{"formula": "A15 Nb₃Te", "case": "Se_Te defect, site fraction 1/8", "xc": "r2SCAN meta-GGA", "length of lattice vector a [Å]": 5.253, "doped-site bond distance d_avg, averaged over the 12 nearest neighbours [Å]": 2.905, "relative change in mean atomic volume [%]": -0.956}
{"formula": "In₃Se", "sg": "R3̄m, no. 166", "case": "I_Se defect, site fraction 1/7", "xc": "r2SCAN meta-GGA", "length of lattice vector a [Å]": 4.025, "lattice constant c [Å]": 23.42, "doped-site bond distance d_avg, averaged over the 6 nearest neighbours [Å]": 3.317, "relative change in mean atomic volume [%]": 2.285}
{"formula": "In5Ge", "case": "(010) film, about 8 Å thick", "xc": "GGA-PBEsol", "length of lattice vector a [Å]": 3.398, "unit-cell edge length b [Å]": 5.299, "average distance from each atom to its closest neighbor [Å]": 3.075, "vertical height h between the lowest and highest atoms [Å]": 5.359}
{"formula": "CrScSr₃O₆", "sg": "R3̄c, no. 167", "case": "P_O defect, site fraction 1/24", "xc": "r2SCAN meta-GGA", "remark": "not the ground state", "length of lattice vector a [Å]": 9.808, "lattice constant c [Å]": 11.02, "doped-site bond distance d_avg, averaged over the 2 nearest neighbours [Å]": 2.386, "relative change in mean atomic volume [%]": 3.291}
{"formula": "SnZnPSb", "sg": "I2₁2₁2₁, no. 24", "xc": "r2SCAN meta-GGA", "length of lattice vector a [Å]": 5.957, "unit-cell edge length b [Å]": 5.993, "lattice constant c [Å]": 12.02}
{"formula": "FePtO₂", "sg": "R3̄m, no. 166", "xc": "r2SCAN meta-GGA", "length of lattice vector a [Å]": 2.926, "lattice constant c [Å]": 18.53, "D_calc [g cm⁻³]": 10.26, "average distance from each atom to its closest neighbor [Å]": 2.004, "closest atom–atom distance [Å]": 2.002}
{"formula": "Li2NiO3", "sg": "C2/m", "xc": "GGA-PBEsol", "length of lattice vector a [Å]": 4.846, "unit-cell edge length b [Å]": 8.382, "lattice constant c [Å]": 4.935, "D_calc [g cm⁻³]": 4.234, "average distance from each atom to its closest neighbor [Å]": 1.913, "β (conventional cell) [degrees]": 109.3, "lab value": "a = 4.91, b = 8.464, c = 4.978 Å (powder, joint synchrotron X-ray and neutron Rietveld refinement, on the paper's own axes)"}
{"formula": "BiSeO", "sg": "I4/mmm", "xc": "r2SCAN meta-GGA", "length of lattice vector a [Å]": 3.994, "lattice constant c [Å]": 15.54}
{"formula": "SiS2", "sg": "P21/c", "case": "Zn substituting for Si, 1 in 12", "xc": "r2SCAN+D3(BJ)", "length of lattice vector a [Å]": 6.197, "unit-cell edge length b [Å]": 7.720, "lattice constant c [Å]": 5.877, "doped-site bond distance d_avg, averaged over the 4 nearest neighbours [Å]": 2.297, "relative change in mean atomic volume [%]": -0.302}
{"formula": "CuY₂O₄", "sg": "Cmce, no. 64", "case": "Zr_Y defect, site fraction 1/8", "xc": "r2SCAN meta-GGA", "length of lattice vector a [Å]": 11.64, "unit-cell edge length b [Å]": 5.492, "lattice constant c [Å]": 5.427, "doped-site bond distance d_avg, averaged over the 6 nearest neighbours [Å]": 2.168, "relative change in mean atomic volume [%]": -1.129}
{"formula": "Al₃RuZr₃Ge₂", "sg": "P31m, no. 157", "case": "Ga_Ge defect, site fraction 1/6", "xc": "r2SCAN meta-GGA", "length of lattice vector a [Å]": 6.667, "lattice constant c [Å]": 4.061, "doped-site bond distance d_avg, averaged over the 9 nearest neighbours [Å]": 2.766, "relative change in mean atomic volume [%]": 0.219}
{"formula": "Pt₂ZrS₂Se₄", "sg": "Cm, no. 8", "case": "Sb_S defect (next to 1 Pt and 2 Zr), dopant: Sb, 8.33%", "xc": "r2SCAN+D3(BJ)", "length of lattice vector a [Å]": 18.45, "unit-cell edge length b [Å]": 3.683, "lattice constant c [Å]": 5.814, "doped-site bond distance d_avg, averaged over the 3 nearest neighbours [Å]": 2.929, "relative change in mean atomic volume [%]": 0.387}
{"formula": "AlIn₂Sb₃", "sg": "P1, no. 1", "case": "Mg_Al defect, site fraction 1/6", "xc": "GGA-PBEsol", "length of lattice vector a [Å]": 4.325, "unit-cell edge length b [Å]": 4.323, "lattice constant c [Å]": 8.479, "doped-site bond distance d_avg, averaged over the 5 nearest neighbours [Å]": 2.998, "relative change in mean atomic volume [%]": 0.431}
{"formula": "LiSb₃O₄Cl₂", "sg": "Amm2, no. 38", "xc": "r2SCAN meta-GGA", "length of lattice vector a [Å]": 5.294, "unit-cell edge length b [Å]": 5.305, "lattice constant c [Å]": 11.78}
{"formula": "RuTaBa₂O₆", "sg": "P4/mmm, no. 123", "xc": "r2SCAN meta-GGA", "length of lattice vector a [Å]": 5.755, "lattice constant c [Å]": 4.046}
{"formula": "Ti2V3C4", "sg": "C2/m", "case": "Cr substituting for V (5-fold site), 1 in 9", "xc": "r2SCAN meta-GGA", "length of lattice vector a [Å]": 9.780, "unit-cell edge length b [Å]": 2.953, "lattice constant c [Å]": 7.251, "doped-site bond distance d_avg, averaged over the 5 nearest neighbours [Å]": 2.038, "relative change in mean atomic volume [%]": -0.496}
{"formula": "AlPd₃Pt₄", "sg": "C2/m, no. 12", "case": "Cd_Al defect, site fraction 1/4", "xc": "r2SCAN meta-GGA", "length of lattice vector a [Å]": 5.548, "unit-cell edge length b [Å]": 5.546, "lattice constant c [Å]": 8.276, "doped-site bond distance d_avg, averaged over the 12 nearest neighbours [Å]": 2.791, "relative change in mean atomic volume [%]": 1.146}
{"formula": "Ti₃Si₂", "sg": "P4/mbm, no. 127", "xc": "r2SCAN meta-GGA", "length of lattice vector a [Å]": 6.673, "lattice constant c [Å]": 3.404, "D_calc [g cm⁻³]": 4.378, "average distance from each atom to its closest neighbor [Å]": 2.502, "average distance between Ti and its 4 nearest neighbours [Å]": 2.606}
{"formula": "ordered WS₀.₂₅Te₁.₇₅", "sg": "Pm, no. 6", "case": "Sb_Te defect (site 6 of 7), site fraction 1/14", "xc": "r2SCAN+rVV10", "length of lattice vector a [Å]": 6.053, "unit-cell edge length b [Å]": 3.495, "lattice constant c [Å]": 13.98, "doped-site bond distance d_avg, averaged over the 3 nearest neighbours [Å]": 2.776, "relative change in mean atomic volume [%]": -0.658}
{"formula": "wolframite NbInO₄", "case": "Pb_Nb defect, site fraction 1/4", "xc": "r2SCAN meta-GGA", "length of lattice vector a [Å]": 4.886, "unit-cell edge length b [Å]": 5.850, "lattice constant c [Å]": 5.228, "doped-site bond distance d_avg, averaged over the 6 nearest neighbours [Å]": 2.165, "relative change in mean atomic volume [%]": 2.947}
{"formula": "RhTi₂", "sg": "I4/mmm, no. 139", "case": "Au_Ti defect, site fraction 1/18", "xc": "r2SCAN meta-GGA", "length of lattice vector a [Å]": 3.048, "lattice constant c [Å]": 9.890, "doped-site bond distance d_avg, averaged over the 14 nearest neighbours [Å]": 2.947, "relative change in mean atomic volume [%]": 0.728}
{"formula": "WPt2", "sg": "Immm", "case": "Bi substituting for W, 1 in 9", "xc": "r2SCAN meta-GGA", "length of lattice vector a [Å]": 2.795, "unit-cell edge length b [Å]": 3.984, "lattice constant c [Å]": 8.362, "doped-site bond distance d_avg, averaged over the 12 nearest neighbours [Å]": 2.864, "relative change in mean atomic volume [%]": 2.328}
{"formula": "Mo₂W₄Hf₂Si₁₅As", "sg": "Amm2, no. 38", "xc": "r2SCAN meta-GGA", "length of lattice vector a [Å]": 6.504, "unit-cell edge length b [Å]": 6.498, "lattice constant c [Å]": 15.99}
{"formula": "MoIr2", "sg": "Pnma", "xc": "r2SCAN meta-GGA", "length of lattice vector a [Å]": 4.781, "unit-cell edge length b [Å]": 4.376, "lattice constant c [Å]": 8.334}
{"formula": "WAlO4", "sg": "C2/m", "case": "Mg substituting for W, 16.7% Mg", "xc": "r2SCAN meta-GGA", "length of lattice vector a [Å]": 9.111, "unit-cell edge length b [Å]": 5.784, "lattice constant c [Å]": 4.553, "doped-site bond distance d_avg, averaged over the 6 nearest neighbours [Å]": 2.059, "relative change in mean atomic volume [%]": 0.951}
{"formula": "CaTiSb2", "sg": "R-3m", "xc": "r2SCAN meta-GGA", "length of lattice vector a [Å]": 4.099, "lattice constant c [Å]": 21.72}
{"formula": "YNi2Zn3", "sg": "P6/mmm", "case": "Hf substituting for Y, 1 in 6", "xc": "r2SCAN meta-GGA", "length of lattice vector a [Å]": 5.047, "lattice constant c [Å]": 4.033, "doped-site bond distance d_avg, averaged over the 18 nearest neighbours [Å]": 3.082, "relative change in mean atomic volume [%]": -1.406}
{"formula": "WTi5C4Si2", "sg": "P3m1", "case": "Ga substituting for Si (next to 6 Ti), 1 in 8", "xc": "r2SCAN meta-GGA", "length of lattice vector a [Å]": 3.074, "lattice constant c [Å]": 17.57, "doped-site bond distance d_avg, averaged over the 6 nearest neighbours [Å]": 2.734, "relative change in mean atomic volume [%]": 0.510}
{"formula": "MoHfSb", "sg": "I4/mmm, no. 139", "case": "Re_Mo defect, dopant: Re, 10%", "xc": "r2SCAN meta-GGA", "length of lattice vector a [Å]": 4.372, "lattice constant c [Å]": 13.22, "doped-site bond distance d_avg, averaged over the 12 nearest neighbours [Å]": 2.904, "relative change in mean atomic volume [%]": -0.216}
{"formula": "MnGaGe", "sg": "P4/nmm", "xc": "r2SCAN meta-GGA", "length of lattice vector a [Å]": 4.014, "lattice constant c [Å]": 5.888, "D_calc [g cm⁻³]": 6.906, "average distance from each atom to its closest neighbor [Å]": 2.523, "average distance between Ga and its 9 nearest neighbours [Å]": 2.721, "lab value": "a = 3.963, c = 5.895 Å (Cu2Sb type)"}
{"formula": "Pd₃Mn", "sg": "P6₃/mmc, no. 194", "xc": "r2SCAN meta-GGA", "length of lattice vector a [Å]": 5.540, "lattice constant c [Å]": 4.494}
{"formula": "Cr4InGeC2", "sg": "P-6m2", "xc": "r2SCAN meta-GGA", "length of lattice vector a [Å]": 2.939, "lattice constant c [Å]": 12.46}